Computed values

Calculations on Mo2Hf2CN [No. 65] with PW91 yield a mean density of states in a window of roughly ±0.2 eV centred on E_F of 0.601 states/eV per atom.
Measurements on Pt3Fe (Pm-3m) find an ordered moment of 3.3 μB (for Fe, neutron diffraction). Calculations on L12 Pt3Fe with PBEsol (remark: not the ground state) yield a mean density of states in a window of roughly ±0.2 eV centred on E_F of 1.155 states/eV per atom, a Fermi velocity averaged over the Fermi surface of 3.146 10⁵ m/s, an electron spin polarization in an energy window around E_F of -38.38 %, a max. atomic spin moment m_s of 3.197 Bohr magnetons, an isotropically averaged Drude plasma energy of 5.852 eV and a product of resistivity and electron mean free path, averaged over directions of 7.501 10⁻¹⁶ Ω m².
When ZnTe (F-43m) is measured, the band gap is 2.2 eV (approximate). With GLLB-SC, we obtain for ZnTe [P3m1] a computed energy band gap of 1.96 eV.
With PBEsol, we obtain for CdCs2SeSO6 [No. 160] (at 4.5 GPa) a volume per atom of 16.4 Å^3/atom.